According to HISS, the (100) surface of TeO2 (Ima2) (10.4 Å film) (remark: doubtful: the cells may differ in a second way, such as a distortion that only some of them made, so their differences needn't come from the stated change) has an electron affinity (EA) of 3.8 eV. According to GGA-PBEsol, a neutral antimony vacancy (site 2 of 2) in Ga$_{6}$P$_{3}$AsSb$_{2}$ (P3m1) (36-atom cell) (remark: doubtful) has a maximum site-projected spin moment of 0.033 μ_B. According to r²SCAN+SOC, Bi substituting for Te (site 1 of 4) in PtSTe (Pm) (1 in 8) (remark: doubtful: it includes the strain energy of another functional's geometry) has a substitutional energy of 0.2 eV. At the HSE06 level, the Ba$_{2}$SnTe$_{3}$(11$\bar{2}$0) surface (P$\bar{3}$m1) (7.1 Å film) shows a theoretical direct band gap of 1.018 eV. According to r²SCAN, La$_{2}$Ag$_{2}$O$_{5}$ (C2/m) has a formation energy from the elements of -2.1 eV/atom. At the r²SCAN+rVV10 level, ordered GeS$_{0.125}$Se$_{0.875}$ (Pm) shows a unit-cell parameter a of 4.527 Å, a unit cell dimension b of 7.560 Å, a length of lattice vector c of 10.96 Å and a conventional unit cell angle β of 90.18 deg. According to PET-OMat-S (machine-learned potential), NiAu$_{2}$Sb$_{6}$ (P$\bar{3}$1m) has a shear modulus (VRH average) of 27.66 GPa, a Young's modulus (Voigt–Reuss–Hill average) of 73.63 GPa, a C$_{11}$ of 112.7 GPa, a C$_{12}$ of 54.17 GPa, a C$_{13}$ of 59.58 GPa and a C$_{33}$ of 85.44 GPa. At the GGA-PBEsol level, the (10-11) surface of NiCu (R-3m) (8.5 Å film) shows a surface energy σ of 2.2 J m-2. At the r²SCAN+rVV10 level, Fe substituting for Mn in a sheet of MnS2 (25% Fe) shows a WF of 5.9 eV. At the HSE06 level, CaY2Cu6 (P6/mmm) shows a theoretical energy band gap of 0.0 eV. According to MACE-MPA-0 (machine-learned potential), the (001) surface of Mo2Pd3 (I4/mmm) (9.9 Å film) has a surface energy σ of 1.4 J m-2. At the GGA-PBEsol level, neutral interstitial hafnium in Hf$_{2}$Ta$_{2}$C$_{3}$ (R3m) (28-atom cell, from the pure elements) shows a defect formation energy of 8.2 eV. At the OFR2 level, Y$_{3}$As$_{2}$Bi (P$\bar{3}$m1) shows a density of states within about 0.2 eV of the Fermi energy of 0.177 states/eV per atom. At the GGA-PBEsol level, germanium on the aluminum site (site 2 of 2) in ScAl$_{2}$GaO$_{6}$ (R3) (1 in 8) shows a theoretical width of the largest electronic gap close to E$_{F}$ of 2.869 eV and a theoretical HOMO-LUMO energy gap ΔE$_{HL}$ of 0.000 eV. According to r²SCAN+D3(BJ), a 2D sheet of hafnium(IV) sulfide (HfS$_{2}$) (R$\bar{3}$m) (1 layer) has an electron affinity (EA) of 5.1 eV. According to r²SCAN, arsenic(III) selenide (As$_{2}$Se$_{3}$) (Pnma) has a volume per atom of 26 A^3/atom. When As2Se3 (P21/c) is measured, the volume is 25.62 Å³/atom (diffraction).